Calculated properties

When Sb2SeTe2 in Cm is calculated with LDA (remark: doubtful: the gap is so narrow that the bands may be crossed or inverted), the calculated electronic band gap is 0.1 eV. When Sb2SeTe2 (alloy, R-3m) is measured, the band gap is 0.42 eV (98 K, FTIR).